crystal & symmetry & theory & average volume per atom [A^3/atom] & observed \\
\hline
CdZnSe2 & P3m1, No. 156 & DFT (PBEsol) & 25.2 & - \\
epsilon-InSe & - & PBE+D3(BJ) & 29.3 & - \\
VW & Cmmm, No. 65 & DFT (PBE) & 14.8 & - \\
alpha-MoSi2 & - & vdW-DF-C09 & 13.5 & volume 13.42 Å³/atom (diffraction) \\